DFT results

LiRhGa2 [No. 225]; linear response in PBEsol; λ 0.73 [observed: electron–phonon coupling constant 0.52 (polycrystal, by McMillan's formula, inverted McMillan formula from Tc and the Debye temperature)]